1. Al2 Ca1 Hf1 O6 [#155]: CHGNet 0.3.0+D3(BJ) (machine-learned potential) volume 9.9 A^3/atom
2. ordered Si$_{0.5}$Ge$_{0.2}$Sn$_{0.3}$ [#160], under an applied pressure of 6 GPa: GFN1-xTB (tight binding) volume 23.6 A^3/atom
3. C3 N1 Zr4 [#166], biaxially strained by +1.6% in the (10$\bar{1}$0) plane: LAK volume 13.5 A^3/atom
4. CoPtGeSi [P21]: DFT-PBEsol volume 13.6 A^3/atom
5. Ge2 Si2 Ti1 W1 [#38]: DFT-PBE volume 14.8 A^3/atom
6. ordered NiSi$_{0.25}$Ge$_{0.75}$ [#6], -2% [010] uniaxial strain: DFT-r2SCAN volume 12.9 A^3/atom
7. hafnium silicon selenide (HfSiSe) [#129], biaxially strained by +2% in the (001) plane: DFT-PBEsol volume 18.0 A^3/atom; vs experiment: unstrained HfSiSe (P4/nmm): volume 18.27 Å³/atom (diffraction)
8. Mo1 Ta1 [#65]: PET-OMat-S (machine-learned potential) volume 16.9 A^3/atom
9. S1 Se1 Ti1 [#156]: PBE+D3(BJ) volume 19.7 A^3/atom
10. Ga1 O3 Sc1 [#62], +0.75% [001] uniaxial strain: PET-MAD-S 1.6 (machine-learned potential) volume 10.1 A^3/atom
11. protoenstatite (magnesium metasilicate): rigid-ion Morse (force field) volume 11.0 A^3/atom; vs experiment: volume 11.19 Å³/atom (diffraction)
12. Co2 Ni1 Rh1 [#25]: DFT-PBE volume 11.9 A^3/atom
13. zinc-blende gallium(III) nitride: PET-MAD-S 1.6 (machine-learned potential) volume 11.4 A^3/atom; vs experiment: GaN (P63mc): volume 11.52 Å³/atom (diffraction)
14. Mo1 Nb1 [#221]: AM05 volume 16.3 A^3/atom
15. Au1 Ni1 Pd1 Sn1 [#156], biaxially strained by -2.4% in the (11$\bar{2}$0) plane: DFT-PBE volume 18.6 A^3/atom
16. C1 N1 Zr2 [#15]: DFT-PBE volume 12.6 A^3/atom
17. pyrite-type HAlO$_{2}$, +2.4% [001] uniaxial strain: DFT-PBEsol volume 6.9 A^3/atom; vs experiment: unstrained HAlO2 (Pnma): volume 7.38 Å³/atom (diffraction)
18. Al2 In1 P3 [#156]: DFT-r2SCAN volume 22.1 A^3/atom
19. Cd4 Pb2 S3 Se3 [#156]: DFT-PBEsol volume 29.2 A^3/atom
20. In3 P1 Sb2 [#44], -0.75% [100] uniaxial strain: DFT-PBEsol volume 31.2 A^3/atom
21. PdNiGe4 [R-3m]: DFT-PBEsol volume 16.5 A^3/atom
22. Hf1 N2 Ta1 [#123]: SevenNet-0 (machine-learned potential) volume 11.2 A^3/atom
23. trigonal selenium [#154], biaxially strained by +1% in the (0001) plane: r2SCAN+rVV10 volume 27.2 A^3/atom; vs experiment: unstrained Se (P3221): volume 27.10 Å³/atom (diffraction)
24. Hf2ZrGeSe8 [R3m]: DFT-PBE volume 23.0 A^3/atom
25. Cs1 La1 O6 Zr2 [#38], -1% [010] uniaxial strain: DFT-PBE volume 14.9 A^3/atom
26. In4 Te1 [#114]: DFT-PBEsol volume 27.3 A^3/atom
27. ordered PtGe$_{0.25}$Si$_{0.75}$ [#6], +1.6% [010] uniaxial strain: CHGNet 0.3.0 (machine-learned potential) volume 16.3 A^3/atom
28. MoReS3Se [P3m1]: PBE+D3(BJ) volume 17.5 A^3/atom
29. Ge1 In1 Pd2 [#21], under an applied pressure of 10 GPa: DFT-PBEsol volume 15.8 A^3/atom
30. Nb1 Se5 Ta1 [#107]: MACE-MPA-0 (machine-learned potential) volume 40.5 A^3/atom
31. N2 O1 Si1 Sn1 [#9]: DFT-PBEsol volume 15.1 A^3/atom
32. W4S5Se3 [P3m1], -3% biaxial strain in the (0001) plane: GFN1-xTB (tight binding) volume 16.8 A^3/atom